Computed values

| Formula | Space group | System | Theory | Remark | Result | experiment |
|---|---|---|---|---|---|---|
| tetragonal Nb<sub>2</sub>HfN | P4/nmm, tetragonal | +3% biaxial strain in the (001) plane, other dimensions held | r2SCAN+SOC | doubtful: the average over energy may be far from the value at the Fermi level itself, and can even change the other way | density of states within about 0.2 eV of the Fermi level 0.685 states/eV per atom | - |
| tetragonal RbCsGeBr<sub>3</sub>Cl | I4mm, tetragonal | - | PBEsol | - | elastic constant C33 32.55 GPa; elastic constant C44 3.75 GPa; highest zone-centre vibration of the computed cell 162.4 cm⁻¹; Poisson's ratio (Hill average) 0.317; longitudinal speed of sound in a polycrystal 2.721 km/s; transverse speed of sound in a polycrystal 1.408 km/s | - |
| tetragonal Al<sub>2</sub>GaFe<sub>3</sub> | P4/mmm, tetragonal | - | PBEsol | - | energy of formation -0.28 eV per atom | - |
| monoclinic In<sub>3</sub>Ag<sub>3</sub>Te<sub>5</sub>Se | Cm, monoclinic | - | PET-OMAD-S (machine-learned potential) | - | transverse speed of sound in a polycrystal 1.689 km/s; elastic Debye temperature 191.9 K | - |
| trigonal Ga<sub>2</sub>In<sub>2</sub>PAs<sub>3</sub> | P3m1, trigonal | +3.6% uniaxial strain along [0001], other dimensions held | CAM-B3LYP | - | calculated band gap 2.38 eV | - |
| tetragonal AgPtHf<sub>4</sub> | P4/mmm, tetragonal | - | MACE-MPA-0 (machine-learned potential) | - | volume 20.0 Å³ per atom | - |
| cubic BiAgSrBa | F-43m, cubic | - | WC | - | volume 33.4 Å³ per atom | - |
| MgTa2O6 | P42/mnm | -1.6% uniaxial strain along [110] | HSE06 | - | volume 11.3 Å³ per atom | unstrained MgTa2O6 (P42/mnm): volume = 11.38 Å³/atom (diffraction) |